Computed values

As measured, Zn2SiO4 (R-3) has a volume of 12.42 Å³/atom (diffraction). When zinc silicate-II is calculated with rigid-ion Morse (force field), the average volume per atom is 11.3 Å³/atom.